Computed values

Q: What does MACE-MPA-0 (machine-learned potential) give for gamma-H2CdO2?
A: The atomic volume is 10.5 A^3/atom.
In the lab, it shows a volume of 9.85 Å³/atom (diffraction).

Q: What does HSE06+D3(BJ) give for 4H-SnS2 in No. 186 ([1-100], [0001] shear strain component = +1.12%)?
A: The calculated energy band gap is 2.17 eV.
In the lab, unstrained SnS2 (4-layer polytype, P63mc) shows a band gap of 2.22 eV (optical absorption).

Task: estimate the r2SCAN result for Al2 In1 N4 Sc1 in No. 12 (biaxial ε∥ = -0.8%, (100) plane).
Answer: total energy per atom referenced to zero strain 2.461 meV/atom and mean biaxial stress (tension positive) -4.610 GPa

Q: What does r2SCAN give for Ca1 I1 P1 Sr1 in No. 160?
A: The hole conductivity effective mass (directional harmonic mean) is 0.801 m_0.